Simulation summary

Task: estimate the GGA-PBE result for AlB2-type YB₂(20-21) surface.
Answer: surface formation energy 1.99 J m-2

Q: What does r2SCAN meta-GGA give for Hf₂Ga₂C (hafnium gallium carbide) (space group P-3m1)?
A: The formation energy per atom is -0.67 eV per atom.

Task: estimate the a learned potential, which relaxed it where DFT didn't result for the Ba-Sr-Al compound BaSr₃Al₈ (space group P4/mmm).
Answer: volume V from ML-potential-only geometry optimization 27.09 Å3/atom, energy of formation from structural optimisation using only a machine-learning force field -0.252 eV per atom and energy relative to competing phases after MLIP-only relaxation 56 meV per atom

Q: What does r2SCAN meta-GGA give for Y₂Ni₂I (yttrium nickel iodide) (space group P6₃/mmc) (remark: the magnetic order is undecided)?
A: The maximum local magnetic moment is 0.10 Bohr magnetons, the magnetic polarization J is 0.01 T, the absolute spin polarisation at the Fermi level is 24 % and the energy change from FM to the most stable non-FM ordering is 1 meV per magnetic atom.

Q: What does r2SCAN+rVV10 give for MgCd₃Cl₈ (magnesium cadmium chloride) (space group R-3m)?
A: The magnetization M is 0.00 μB/atom.

Q: What does GGA-PBE give for the Ba-Pt compound BaPt₂ (space group Fd-3m)?
A: The average volume per atom is 21.6 Å3/atom.

Task: estimate the r2SCAN ΔSCF with a full core hole result for the dimerized surface with HO–Si–Si(O)–Br units at an applied strain of +1.5%.
Answer: O(1s) core-electron binding energy shift -0.24 eV, left-atom Si 2p BE shift 0.78 eV and Si 2p core-level shift of the right atom 1.22 eV

Task: estimate the HSE06 hybrid DFT result for Na₂SnTe₂ (sodium tin telluride) (space group Pnma).
Answer: calculated energy gap 1.42 eV

Q: What does our DFT code (LDA, rigid bands) give for NC|Si2|CH3 at +1.9% strain with 21×10¹² electrons per cm²?
A: The Stark shift of E_g is 11 meV, the gate bias is -1.63 V and the capacitance-equivalent SiO₂ thickness is 1.68 nm.

Q: What does r2SCAN meta-GGA give for Rh2RuTeS (space group P4mm)?
A: The average volume per atom is 17.0 Å3/atom.

Task: estimate the r2SCAN+rVV10 result for Th₂Ge₂As(001) surface (space group I4/mmm).
Answer: work function φ 3.28 eV

Task: estimate the r2SCAN meta-GGA result for CdLiPO₄ (space group Pnma).
Answer: average volume per atom 11.6 Å3/atom
Measurements on CdLiPO4 (Pna21) find a volume of 11.54 Å³/atom (diffraction).

Q: What does r2SCAN meta-GGA give for a (105) slab of Hf₂ZrBe₄H (hafnium zirconium beryllium hydride) (space group Imm2)?
A: The surface formation energy is 2.10 J m-2.

Q: What does our DFT code (PBEsol) give for SiC: 4H-SiC with 3 O added, structure acf5cb?
A: The E − E_start is -1.25 eV.

Q: What does VASP (PBEsol with hybrid band edges) give for MoSe2, doped with 10^19.2 cm⁻³ Nb, grown at 700 °C with anion share 0.7 (remark: in holes, at the solubility limit)?
A: The doping limit in cm⁻³ (log10) is 19.90.

Task: estimate the r2SCAN meta-GGA result for LaErAl4 (space group R-3m) (remark: 4f levels left out).
Answer: calculated energy gap 0.00 eV

Task: estimate the r2SCAN meta-GGA result for a (001) slab of Na-Hf-Tc-Pd compound NaHf₄Tc₃Pd₂ (space group P4/mmm).
Answer: work function φ 2.20 eV

Task: estimate the HSE06, with the vacuum from r2SCAN+rVV10 result for the (10-2) surface of Li5Pb2Cl13 (space group P-1).
Answer: ionization energy I from DFT-HSE06 8.25 eV and E_vac − E_C (HSE06) 5.87 eV

Task: estimate the r2SCAN+rVV10 result for the Ti-Cd compound Ti₂Cd₃ (space group P-3m1) (face: (0 0 1)).
Answer: flatness of the Wulff construction 1.32, degree of elongation of the equilibrium particle shape 1 and proportion of the equilibrium crystal habit covered by {0001} faces 39 %

Task: estimate the r2SCAN+rVV10 result for InAgCs₂Cl₆ double perovskite(100) surface (space group Fm-3m).
Answer: semi-local DFT ionization potential (IP) 6.08 eV and semi-local DFT electron affinity (EA) 4.54 eV

Q: What does r2SCAN+rVV10 give for LaWN3 (space group Pna21)?
A: The formation energy per atom is -1.28 eV per atom.

Task: estimate the HSE06 defect energies with mass action result for WS₂ grown at 1100 °C (anion share 0.77) with Nb at a doping level of 10^20.5 cm⁻³.
Answer: log10 of the hole concentration in cm⁻³ 20.50 and μ − μ_sat -0.0977 eV

Task: estimate the HSE06 hybrid DFT result for rock-salt CaPo.
Answer: calculated direct band gap 2.48 eV

Task: estimate the r2SCAN+rVV10 result for a (10-10) slab of NbAs (niobium arsenide) (space group P-6m2).
Answer: surface formation energy 2.44 J m-2

Task: estimate the r2SCAN meta-GGA result for Ti3B6H (space group R3).
Answer: average volume per atom 7.9 Å3/atom

Task: estimate the r2SCAN meta-GGA result for Li₄MoO₅ (lithium molybdenum oxide) (space group P-1).
Answer: calculated density 3.85 g/cm³, formation energy ΔE_cp relative to the most competing phases 11 meV per atom and E_coh per atom 4.90 eV per atom

Q: What does r2SCAN meta-GGA give for CaCo₂O₄ (calcium cobalt oxide) (space group Pmmn)?
A: The formation energy per atom is -1.87 eV per atom.

Task: estimate the RPBE result for a (100) slab of Pr-Co-Sn compound PrCoSn₃ (space group I4mm).
Answer: RPBE-calculated carbon adsorption energy ΔE_C* 2.36 eV, RPBE adsorption energy of CH₃ 0.89 eV and C adsorption energy minus CH₃ adsorption energy (RPBE) 1.46 eV

Q: What does RPBE give for a (001) slab of SrLaSb (strontium lanthanum antimonide) (space group I4/mmm)?
A: The adsorption energy of intact NH₃ (RPBE) is -0.55 eV.

Q: What does RPBE give for a (111) slab of Pd-In-Sn compound Pd₂In₃Sn (space group Pn-3m) (remark: on (111), nearest to In and Pd)?
A: The RPBE dissociative adsorption energy of CH₄ (adjacent fragments) is 1.25 eV.

Task: estimate the r2SCAN+rVV10 result for perovskite-type Rh₃LaB(110) surface.
Answer: surface formation energy 2.21 J m-2

Q: What does r2SCAN meta-GGA give for Si: silicon with 2 C and 1 O added, and 2 Si removed, structure 2c6983?
A: The E − E_start is -2.50 eV.